At the MACE-MPA-0 (machine-learned potential) level, Pb6SnSe7 (space group I4/mmm) (uniaxial strain ε = +1% along [001]) shows a volume of 30.1 Å³/atom.
According to DFT-PBEsol, Na3As-type Na3Sb (biaxial ε∥ = -2.4%, (11-20) plane) has a volume of 27.7 Å³/atom. In the lab, unstrained Na3Sb (P63/mmc) shows a volume of 29.48 Å³/atom (diffraction).
At the DFT (LDA) level, T2-MgAl2C2 (space group P-3m1) (biaxial ε∥ = -2.4%, (11-20) plane) shows a volume of 10.7 Å³/atom. When unstrained MgAl2C2 (P-3m1) is measured, the volume is 11.49 Å³/atom (298 K, diffraction).
According to DFT-PBE, InAlN2 (space group P3m1) (+1% biaxial strain in the (0001) plane) has a volume of 13.5 Å³/atom.
At the DFT-PBEsol level, Co3NiC2 (space group Pm) (biaxial ε∥ = +2.4%, (001) plane) shows a volume of 9.1 Å³/atom.
At the rSCAN level, MgB2C2 (space group P-3m1) shows a volume of 7.3 Å³/atom.
According to rigid-ion Morse (force field), CaZn5O6 (space group P-4m2) has a volume of 12.6 Å³/atom.
At the DFT-PBEsol level, Ba2SrTi3O9 (space group P4/mmm) shows a volume of 12.3 Å³/atom.
According to PET-OMat-S (machine-learned potential), InGaN2 (space group R3m) (uniaxial strain ε = +1% along [0001]) has a volume of 14.0 Å³/atom.
According to SevenNet-l3i5 (machine-learned potential), PbSiGe2 (space group P3m1) has a volume of 27.9 Å³/atom.
At the LAK level, 4H-Cu (space group P63/mmc) shows a volume of 12.2 Å³/atom. Experiment gives Cu (Fm-3m) a volume of 11.79 Å³/atom (293 K, diffraction).
At the PET-MAD-S 1.6+D3(BJ) (machine-learned potential) level, MoSSe (space group P-3m1) shows a volume of 19.2 Å³/atom.
According to DFT-PBEsol, AgTaO3 (space group R-3c) has a volume of 12.0 Å³/atom. In experiments on AgTaO3 (R3c), the volume is 12.10 Å³/atom (diffraction).
According to PET-OMat-S (machine-learned potential), K2ClBr (space group R-3m) has a volume of 35.1 Å³/atom.
At the DFT (r2SCAN) level, InSn (space group P63/mmc) (biaxial ε∥ = +1%, (11-20) plane) shows a volume of 29.0 Å³/atom.
According to DFT-PBEsol, CoAl3 (space group P4/mmm) (biaxial ε∥ = +0.8%, (001) plane) has a volume of 14.0 Å³/atom.